{"compound": "La3Te4", "space_group": "I-43d", "measured": "Debye temperature 205 K (calorimetric, low-temperature heat capacity)", "method": "vdW-DF-cx", "longitudinal sound speed cl [km/s]": 3.71, "shear-wave speed [km/s]": 2.02, "Debye temperature [K]": 213}
{"compound": "Sr(OH)2 (strontium hydroxide)", "space_group": "Pnma, orthorhombic", "measured": "formation enthalpy -959 kJ/mol (298 K)", "method": "PBE", "formation energy per atom [eV per atom]": -1.83}
{"compound": "PbCrO4 (lead chromate)", "space_group": "P2_1/c, monoclinic", "measured": "b = 7.434 Å (290 K, time-of-flight neutron powder diffraction, on the paper's own axes)", "method": "r²SCAN+D3", "remark": "D3 may have made this false", "cell length a [Å]": 6.773, "cell parameter along the b axis [Å]": 7.392, "c lattice constant [Å]": 8.701, "β [degrees]": 127.41}
{"compound": "alpha-alumina", "measured": "shear modulus 162 GPa (isotropic average), Young's modulus 380 GPa (FP fiber), Poisson's ratio 0.23 (α), C11 497.3 GPa (sapphire, single crystal), C12 160 GPa (sapphire (corundum), 298 K), C13 117 GPa (corundum, single crystal, adiabatic)", "method": "MS2", "isotropic shear modulus [GPa]": 163, "effective isotropic Young modulus Y [GPa]": 404, "polycrystalline Poisson's ratio ν": 0.237, "elastic constant C11 [GPa]": 497, "elastic constant C12 [GPa]": 165, "elastic constant C13 [GPa]": 121}
{"compound": "scheelite-type CaMoO4", "space_group": "I41/a", "measured": "highest zone-centre phonon 879 cm⁻¹ (spontaneous Raman)", "method": "PBE", "remark": "without LO-TO splitting", "maximum zone-center phonon frequency (no LO-TO splitting) [cm^-1]": 863}
{"compound": "cubic aluminum phosphide", "measured": "Debye temperature 687 K (300 K)", "method": "vdW-DF-cx", "longitudinal sound speed cl [km/s]": 7.94, "shear-wave speed [km/s]": 4.44, "Debye temperature [K]": 532}
{"compound": "cubic perovskite CsCaCl3", "space_group": "Pm-3m", "system": "on the r2SCAN+rVV10 structure", "method": "G0W0 and the Bethe-Salpeter equation, for the lowest exciton, which may be dark or indirect", "remark": "estimated for the indirect exciton, with the direct one at 7.95 eV", "calculated optical band gap energy [eV]": 7.74}
{"compound": "jamesonite Pb4FeSb6S14", "measured": "volume 24.14 Å³/atom (diffraction)", "method": "MS2", "atomic volume [Å^3/atom]": 23.5}
{"compound": "hexagonal lanthanum oxide", "measured": "a = 3.93, c = 6.11 Å (La2O3 type (D5_2))", "method": "PBE0", "cell length a [Å]": 3.921, "c lattice constant [Å]": 6.137}
{"compound": "hexagonal nickel(II) sulfide", "method": "r²SCANh", "calculated minimum direct band gap [eV]": 2.25}
{"compound": "RbAg2SbS4", "space_group": "P3_221, trigonal", "measured": "a = 6.63, c = 16.7 Å (crystal structure determination)", "method": "HSE06", "cell length a [Å]": 6.698, "c lattice constant [Å]": 16.912}
{"compound": "FeGe(OH)6", "space_group": "P1, triclinic", "method": "r²SCAN+rVV10", "spin magnetic moment μS on the iron atom [μB]": 3.47}
{"compound": "YInO3", "space_group": "P63cm", "method": "r²SCAN+rVV10", "calculated minimum direct band gap [eV]": 2.84}
{"compound": "perovskite rubidium manganese fluoride", "measured": "static permittivity 7.1 (single crystal, infrared reflectivity at room temperature)", "method": "HSE06+D3", "static dielectric constant κ": 8.0}
{"compound": "Zn2MoO4(SeO3)", "space_group": "P21", "system": "on the r2SCAN structure", "method": "G0W0@r²SCAN", "calculated band gap [eV]": 6.22}
{"compound": "cubic BaZrO3", "space_group": "Pm-3m", "method": "r²SCAN", "remark": "the highest of several", "LO phonon frequency at Γ [cm^-1]": 691}